Simulation summary

Formula; Symmetry; Theory; Volume per atom [Å^3/atom]; observed
Ag3 P1 S4; Cm; r²SCAN+rVV10; 20.9; Ag3 P1 S4 (Pmn21): volume 21.32 Å³/atom (diffraction)
nickel molybdenum oxide Ni4MoO5; I4/m; r²SCAN+U; 9.8; -